Calculated properties

r2SCAN+rVV10 gives SbAs3 (R3m, no. 160) a K0 of 44 GPa. r2SCAN+rVV10 gives C24H16Cu4N30 (P-1, no. 2) a K0 of 15 GPa. Experiment gives Au2S (cubic cuprite-type, Pn-3m) a bulk modulus of 16.4 GPa (powder, 300 K, diamond-anvil cell synchrotron XRD). r2SCAN+rVV10 predicts that aurous sulfide (P4/nmm, no. 129) has a K0 of 36 GPa. r2SCAN+rVV10 gives SrAlBi (Pnma) a K0 of 37 GPa. r2SCAN+rVV10 gives Tl2Zr(BO3)2 (R-3m, no. 166) a K0 of 68 GPa. DFT (r2SCAN) gives Cu4SiP8 (I41/a, no. 88) a K0 of 97 GPa. r2SCAN+rVV10 predicts that Y4Sb2AsS (P2/m) has a K0 of 76 GPa. DFT (r2SCAN) predicts that LaAg2Au2 (I4/mmm, no. 139) has a K0 of 91 GPa.